Simulation summary

Crystal & Symmetry & Case & Theory & Remark & top zone-centre optical mode [cm^-1] & experimental value \\
\hline
orthorhombic intermetallic Ti$_3$Cu$_2$Ag & Pmmn & - & MACE-MPA-0 (machine-learned potential) & without LO-TO splitting & 291 & - \\
trigonal ordered GaSe$_{0.5}$S$_{0.5}$ & P$\bar{3}$m1 & - & PET-OMAD-S+D3(BJ) (machine-learned potential) & without LO-TO splitting & 342 & GaSe0.5S0.5 (alloy, layered hexagonal, P63/mmc): highest zone-centre phonon 340 cm⁻¹ (Raman spectroscopy) \\
monoclinic Nb1 Pt1 S2 Se2 & P2/m & - & LDA & without LO-TO splitting & 318 & - \\
hexagonal TaHfSe$_4$ (tantalum hafnium selenide) & P$\bar{6}$m2 & - & PBE+D3(BJ) & without LO-TO splitting & 250 & - \\
hexagonal NbW$_3$Se$_8$ (niobium tungsten selenide) & P$\bar{6}$m2 & - & GFN1-xTB (tight binding) & without LO-TO splitting & 309 & - \\
orthorhombic MgAgP (magnesium silver phosphide) & Pnma & - & PBE & without LO-TO splitting & 302 & - \\
wurtzite AlSb & P63mc & +3% shear strain between [11-20] and [0001] & PBE & without LO-TO splitting & 311 & unstrained AlSb (F-43m): highest zone-centre phonon 319 cm⁻¹ (infrared reststrahlen reflectivity) \\
α-boric oxide & - & - & PBEsol & without LO-TO splitting & 1452 & - \\